We ran LDA on rhombohedral Co2Ni2Si7W (R3m, #160) (remark: doubtful: it includes the strain energy of another functional's geometry) and found that its energy of formation is -0.44 eV/atom.

When tetragonal O6SnSr2Zr (I4/m, #87) is calculated with PBEsol, the energy of formation is -2.89 eV/atom.

When Ti3Co3Si2Ge (P-6) is calculated with r2SCAN (remark: doubtful: it includes the strain energy of another functional's geometry), the energy of formation is -0.69 eV/atom.

When Cu7Au2Zn3 (P321) is calculated with PBE, the energy of formation is -0.05 eV/atom.

We ran PBEsol on a sheet of Ge2TeS (remark: doubtful: it includes the strain energy of another functional's geometry) and found that its energy of formation is -0.08 eV/atom.

We ran PET-OMat-S+D3(BJ) (machine-learned potential) on AlInGaB3N3P3 (P3) and found that its energy of formation is -0.52 eV/atom.

We ran rev-vdW-DF2 on monoclinic ordered Ta0.5Nb0.5Ru (P2/m, #10) (remark: doubtful: it includes the strain energy of another functional's geometry) and found that its energy of formation is -0.30 eV/atom.

We ran PBEsol on orthorhombic InN3Y2 (Pmmm, #47) and found that its energy of formation is -1.19 eV/atom.

We ran PBE on HfNb5N6 (C2/m) and found that its energy of formation is -1.11 eV/atom.

When Mg3AsSb (Pmm2) is calculated with r2SCAN, the energy of formation is -0.59 eV/atom.

We ran PBE on monoclinic AlGaN3Y (Cc, #9) and found that its energy of formation is -1.07 eV/atom.

When hexagonal Cu3LaPt2 (P6/mmm, #191) is calculated with PBEsol, the energy of formation is -0.51 eV/atom.

When trigonal NTa2 (P-31m, #162) is calculated with r2SCAN, the energy of formation is -1.03 eV/atom. In the lab, it shows a formation enthalpy of -270.7 kJ/mol (298.15 K, combustion bomb calorimetry).

When WSnSe4 (Imma) is calculated with PBEsol, the energy of formation is -0.30 eV/atom.

When monoclinic AgBr4In (P2_1/c, #14) is calculated with PBEsol, the energy of formation is -0.76 eV/atom.

We ran vdW-DF-cx on a sheet of NbWTe4 (Cm) (1 layer) (remark: doubtful: it includes the strain energy of another functional's geometry) and found that its energy of formation is -0.14 eV/atom.